Calculated properties

* euclase (BeAlSiO₄(OH)): r2SCAN+D4 bulk modulus 159 GPa; vs lab value: bulk modulus 159 GPa (euclase, single crystal, isothermal, pressure derivative assumed 4, static compression)
* Sb₂O₅ (C2/c, No. 15), r²SCAN-relaxed geometry: RPA formation energy -1.4 eV/atom; vs lab value: formation enthalpy -230 kcal/mol (291 K)
* α-ThSi2-type LaSi₂ (I4₁/amd, No. 141): PBE+D3 lattice constant a 4.262 Å, lattice constant c 13.804 Å; vs lab value: a = 4.281, c = 13.75 Å (diffraction)
* GdIn₃ (Pm-3m, No. 221): AM05 volume 24 Å³/atom
* BaGa2Si2O8 (C2/c): HSE06+D3 lattice constant a 13.419 Å, lattice constant b 13.188 Å, lattice constant c 8.669 Å, cell angle β 100.74 degrees
* MnSO4 (Cmcm): r2SCANh volume 12 Å³/atom; vs lab value: volume 12.09 Å³/atom (diffraction)
* CsCu2I3 (Cmcm): RPBE volume 43 Å³/atom; vs lab value: volume 34.94 Å³/atom (diffraction)
* CrB-type NbB (Cmcm): r2SCANh Debye temperature 784 K; vs lab value: Debye temperature 566 K (0 K)
* TiS₃ (P2₁/m, No. 11): HSE06+D3 theoretical least direct gap 1.10 eV; vs lab value: optical gap 1.0 eV (rounded literature value)
* pyrite-type OsS₂: GGA-PBEsol formation energy -0.5 eV/atom; vs lab value: formation enthalpy -0.509 eV/atom
* NaCl-type NdN: PBE+D3 volume 17 Å³/atom; vs lab value: volume 17.18 Å³/atom (diffraction)
* Os₂Si₃ (Pbcn, No. 60): rev-vdW-DF2 formation energy -0.4 eV/atom; vs lab value: formation enthalpy -49.5 kcal/mol (298 K)
* Th2S3 (Pnma): vdW-DF-cx volume 23 Å³/atom; vs lab value: volume 23.61 Å³/atom (diffraction)
* K₃Ta₂AsS₁₁ (Cc, No. 9): SCAN theoretical band gap 2.1 eV; vs lab value: optical gap 2.21 eV (powder, electronic absorption spectroscopy)
* orthorhombic Ag₈SiS₆: optB88-vdW (remark: it relaxed far from the starting structure) volume 20 Å³/atom; vs lab value: volume 19.59 Å³/atom (diffraction)
* fergusonite SmNbO₄: HSE lattice constant a 7.180 Å, lattice constant b 11.199 Å, lattice constant c 5.134 Å, cell angle β 131.50 degrees; vs lab value: b = 11.18 Å (powder XRD, on the paper's own axes)
* AgBiP₂S₆ (P-1, No. 2), using the r2SCAN-rVV10 relaxed structure: HSE06 with spin-orbit coupling theoretical band gap 1.6 eV; vs lab value: band gap 1.7 eV (powder, 295 K, diffuse reflectance)
* AgCd2GaS4 (Pmn21): r2SCAN0 volume 23 Å³/atom; vs lab value: volume 23.30 Å³/atom (293 K, diffraction)
* YNiAl₂ (Cmcm, No. 63): GGA-PBE formation energy -0.7 eV/atom
* 9R-BaRuO₃: HSEsol (remark: the highest polar mode's) TO phonon at Γ 731 cm⁻¹
* tetragonal PbWO₄: GGA-PBE lattice constant a 5.541 Å, lattice constant c 12.270 Å; vs lab value: a = 5.45, c = 12.03 Å (H0_4)
* LiGdF₄ (I4₁/a, No. 88): HSE isotropic shear modulus 33.2 GPa, isotropic Young's modulus 87.6 GPa, isotropic Poisson's ratio 0.320, elastic constant C11 116 GPa, elastic constant C12 53.8 GPa, elastic constant C13 61.0 GPa
* CaI2 (P-3m1), on the r2SCAN+rVV10 structure: mTASK theoretical least direct gap 6.27 eV
* Ba4Ge3S9Cl2 (P63): vdW-DF-cx theoretical band gap 2.5 eV; vs lab value: band gap 2.91 eV (hexagonal)